Computed values

Mg4Cd4S4TeSe3 (space group Imm2) by PET-OMAD-S (machine-learned potential) => shear modulus (Hill average) 14.73 GPa, Young's modulus (Hill average) 40.27 GPa, highest zone-centre vibration of the computed cell 333.1 cm⁻¹, energy of mixing from MgCdSSe and MgCdSTe in the Pmm2 structure 5.555 meV/atom
ScCu2InO4 (space group P-3m1), (11-20) surface, 8.1 Å film by WC => electron affinity 3.61 eV
ordered Hf0.5Zr0.5O2 (space group #50), neutral hafnium-site vacancy, supercell size: 24 atoms, reference: pure elements by WC (remark: doubtful: it includes the strain energy of another functional's geometry) => formation energy 16.72 eV
As2Ba3O14TeZn3 (space group #150) by PBE+D3 => formation energy -1.80 eV per atom
Hf5N6Zr (space group #12) by PET-OMAD-S (machine-learned potential) => lowest optical phonon at the zone centre (negative if imaginary) 101.4 cm⁻¹
(110) AlCoRhTi surface (space group #99), 8.5 Å thick by GGA-PBE => work function 4.47 eV
ordered Hf0.5Zr0.5Si, (010)-oriented film, approximately 11 Å thick, indexed in the ordered unit cell, with Ti on the outermost Zr sites by GGA-PBE => mean distance to the nearest neighbour 2.561 Å, height between the outermost atoms 9.467 Å, distance from a replaced site to the nearest atom of the rest of the film 2.516 Å
Al2C2Ti3Y3 (space group #99), neutral native titanium interstitial, supercell of 30 atoms by vdW-DF => density of states within about 0.4 eV of the Fermi level 0.782 states/eV per atom
MoSe2Te2W (space group #44) by PET-MAD-S 1.6+D3(BJ) (machine-learned potential) => bulk modulus 38 GPa
S6Sn2Zr (space group #12) by r2SCAN+D3(BJ) => volume 23.0 Å³ per atom
Ba2NiO6W (space group #225) by PET-OMat-S (machine-learned potential) => volume 13.8 Å³ per atom [observed: volume = 13.12 Å³/atom (diffraction)]
Be3Na2S4 (space group #187), neutral oxygen in an interstitial position, supercell size: 27 atoms, reference: pure elements by PBEsol+D3(BJ) (remark: doubtful: it includes the strain energy of another functional's geometry) => formation energy -2.32 eV